* Al₆Ni₄NbTa (space group #139): DFT-r2SCAN density 6.971 g/cm³, mean distance to the nearest neighbour 2.532 Å, lattice constant a 4.040 Å, lattice constant c 19.57 Å, mean distance from the Ni site to its 8 nearest neighbours 2.475 Å
* InZn₂Sr (space group #216), in the unit cell of SrMg₂In: DFT-PBEsol (remark: doubtful) mean Fermi velocity 7.990 10⁵ m/s
* ScLiK₂I₃Br₃ (space group #8): BEEF-vdW energy of formation -1.71 eV per atom
* Ca₃SbIBr₂ (space group #123): DFT-r2SCAN calculated smallest direct gap 1.778 eV
* GeSiC2 (space group P-6m2), +1.5% uniaxial strain along [1-100], other dimensions held: TASK calculated band gap 2.19 eV
* AlMgAgTe₃ (space group #8): SevenNet-l3i5 (machine-learned potential) elastic Debye temperature 177.2 K
* Sn₃MgSr (space group #119): DFT-PBEsol calculated band gap 0.00 eV
* Al₂GaP₃ (space group #156), uniaxial strain ∥ [0001]: +3%: GFN1-xTB (tight binding) volume 22.2 Å³ per atom
* theta-aluminium oxide: DFT-r2SCAN calculated band gap 5.57 eV [measured: band gap 7.4 eV (θ)]
* GaTlLi₂Te₄ (space group #82), uniaxial strain ∥ [001]: -2%: DFT-r2SCAN (remark: without LO-TO splitting) top optical phonon 326 cm⁻¹
* Ca₂BaSeO₆ (space group #148), (0001)-plane biaxial strain: +2%, cell clamped out of plane: PET-OMat-S (machine-learned potential) lowest optical phonon at the zone centre (negative if imaginary) 44.99 cm⁻¹
* PdAu2Sn4 (space group R-3m): r2SCAN+SOC volume 22.9 Å³ per atom
* Cr₂W (space group #227): DFT (LDA) (remark: without LO-TO splitting) top optical phonon 451 cm⁻¹
* titanium monocarbide (TiC) (space group #187): DFT-PBEsol volume 10.5 Å³ per atom [measured: TiC (Fm-3m): volume 10.13 Å³/atom (diffraction)]
* SrMg2O3 (space group Immm): DFT-r2SCAN (remark: without LO-TO splitting) top optical phonon 564 cm⁻¹
* PdPt₄ (space group #166): OFR2 volume 15.0 Å³ per atom